Cu3V4O12 (space group Im-3) | DFT-r2SCAN | cell volume per atom 9.7 Å^3/atom
Mg2B (space group P-3m1) | DFT-r2SCAN | cell volume per atom 15.8 Å^3/atom
In2Cu2TeS3 (space group C2) | DFT-r2SCAN | cell volume per atom 23.2 Å^3/atom
fluorite-type In2Pt | r²SCAN+rVV10 | cell volume per atom 21.6 Å^3/atom [experiment: volume 21.48 Å³/atom (diffraction)]